crystal; symmetry; system; measured; functional; remark; result
Hf4SnC2Se; P-6m2; -; -; PBEsol; -; formation energy per atom -1.0 eV atom⁻¹
Sn5Ge3Si4; P1; neutral germanium vacancy (V_{Ge}) (next to 2 Si and 2 Sn), 24-atom supercell; -; TM; -; calculated HOMO-LUMO energy gap ΔEHL 0.000 eV
IrNiO4; -; slab cut parallel to the (010) plane, thickness ≈ 12 Å, indexed as {110} in the underlying tetragonal cell, N substituted for the outermost O; -; HSE06; -; net magnetic moment μ 0.2 μB/atom
TiAuAl; I4mm; silicon on the aluminum site (Si_{Al}), substituted fraction x = 1/9; -; AM05; -; DOS near EF (about ±0.4 eV) 0.575 states/eV per atom
SrMg2As2 (11-20) surface; P-3m1; t_film = 13.2 Å; -; HSE06; -; calculated min. direct gap 1.918 eV
scandium thiophosphate; P-1; 2D sheet, 2 layers thick; -; HSE06+D3; doubtful: the result may have an error that comes from the set-up or the analysis; electron effective mass 1.01 m_0
VSeSN3Cl2; P-1; -; -; r²SCAN+D3(BJ); -; "volumetric mass density 3.066 g/cm^3; mean nearest-neighbour distance 1.809 Å; unit cell dimension a 5.654 Å; b lattice parameter 7.052 Å; cell parameter along the c axis 7.721 Å; mean S–neighbor distance (2 nearest neighbors) 1.557 Å"
Ag2ZnGeS4; Pmn21; -; -; r2SCAN; -; hole effective mass (harmonic mean over directions) 0.580 m_0
LiNiF3; R-3; neutral nickel vacancy (V_{Ni}) (site 2 of 2), 40-atom supercell; -; r2SCAN; -; "average nearest-neighbor outward relaxation at the defect site 0.111 Å; largest host-atom relaxation distance 0.236 Å"
Hf2MoN3; P-6m2; neutral hafnium on the molybdenum site (Hf_{Mo}), 48-atom cell, chemical potentials of the pure elements; -; HSE06; doubtful: it includes the strain energy of another functional's geometry; formation enthalpy -4.9 eV
NiZnGeO4; Cmcm; fluorine on the oxygen site (F_{O}) (3-fold site), F doping level: 12.5%; -; PBEsol; "not the ground state; doubtful: the moment doesn't fit the electron count, so bands are partly filled on this k-mesh"; calculated HOMO-LUMO energy gap ΔEHL 0.000 eV
ZrTiS2Se2; P2/m; 2D sheet, 1-layer; -; mBEEF; -; calculated band gap Eg 0.3 eV
cesium tetrafluoroarsenate(III); C2; (100) surface, t_film = 15.2 Å; -; HSE06; -; calculated band gap Eg 6.2 eV
Mn2Ga5; -; slab cut parallel to the (100) plane, ~9 Å thick, outermost Ga replaced by In; -; PBEsol; -; "DOS near EF (about ±0.2 eV) 0.449 states/eV per atom; spin polarization near EF -25.76 %; largest atomic spin magnetic moment 2.648 μ_B"
ordered WSe0.5Te1.5; P21/m; 2D sheet, 2 layers thick; -; LDA; -; calculated band gap Eg 0.9 eV
lithium oxide (001) surface; P42/mnm; t_film = 13.8 Å; bulk Li2O (Fm-3m): band gap = 8.0 eV; HISS; -; calculated band gap Eg 5.2 eV
Sr3In4Al2; C2/m; (010) surface, 7.3 Å film; -; PBEsol; -; DOS near EF (about ±0.2 eV) 0.747 states/eV per atom
Mg2Pd (100) surface; I4/mcm; t_film = 9.5 Å; -; HISS; doubtful: it includes the strain energy of another functional's geometry; γ_surf 1.2 J/m2
CaCu2Al2; P4/nmm; (100) surface, 6.2 Å film; -; MS-PBEl; doubtful: it includes the strain energy of another functional's geometry; γ_surf 1.1 J/m2
MgSn5 (10-10) surface; P-62m; t_film = 19.7 Å; -; BEEF-vdW; doubtful: it includes the strain energy of another functional's geometry; γ_surf 0.4 J/m2
PrZnSbO; P4/nmm; -; -; MGGAC; -; net magnetic moment μ 0.5 μB/atom
Cd3HgZnS5 (11-20) surface; R3m; t_film = 8.1 Å; -; PBEsol; -; E_vac − E_CBM 4.4 eV
Ba2Mg3Al; R-3m; lead on the aluminum site (Pb_{Al}), substituted fraction x = 1/4; -; WC; -; DOS near EF (about ±0.4 eV) 0.803 states/eV per atom
La3RhIn3Sn2; P-62m; -; -; r2SCAN; -; "unit cell dimension a 7.766 Å; cell parameter along the c axis 4.628 Å; volumetric mass density 7.566 g/cm^3; mean nearest-neighbour distance 2.989 Å; shortest nearest-neighbor distance 2.915 Å"
Ti2Cu3Al; P63/mmc; neutral aluminum vacancy (V_{Al}), 36-atom supercell; -; r²SCAN+D3(BJ)-ATM; doubtful; net magnetic moment of the simulation cell (spin only) 18.9 μ_B
PbRuTeO6; P312; -; -; r2SCAN; -; largest atomic spin magnetic moment 1.486 μ_B
PdSn; Pnma; (110) surface, 5.0 Å film; -; r²SCAN+SOC; doubtful; DOS near EF (about ±0.2 eV) 0.321 states/eV per atom
copper antimony disulfide (001) surface; C2/c; t_film = 5.3 Å; -; r2SCAN; -; γ_surf 0.1 J/m2
Ba2YbBiO6; R-3; neutral Ba vacancy, 30-atom cell; -; r²SCAN+rVV10; -; DOS near EF (about ±0.4 eV) 1.143 states/eV per atom
VSn2S2Se4; Cm; 2D sheet, 1-layer; -; HSE06+D3(BJ); doubtful: it includes the strain energy of another functional's geometry; formation energy per atom -0.4 eV atom⁻¹
NbW2 (100) surface; Cmmm; t_film = 4.8 Å; -; r²SCAN+rVV10; -; WF 4.0 eV
Nb2Sn3 (110) surface; Cmce; t_film = 11.2 Å; -; r2SCAN; -; γ_surf 1.0 J/m2